Calculated properties

## Co6ErSi6 (P6/mmm)
DFT-PBE results
lattice constant a: 4.931 Å
lattice parameter c: 7.600 Å

## Ga2InAs2Sb (P3m1), ε_biax = +2% in the (10-10) plane
DFT (LDA) results
ΔE vs. the undeformed cell: 7.352 meV atom⁻¹
average in-plane stress (tensile positive): 2.289 GPa

## Hf3Si3N8 (Imm2)
HSE06@PBE results
theoretical band gap: 2.50 eV

## NaCl (Fm-3m), on the lattice of NaBr
GW (G0W0 from PBE) results
theoretical band gap: 7.45 eV
expt.: unstrained NaCl (Fm-3m): band gap 8.75 eV (at an uncertain temperature)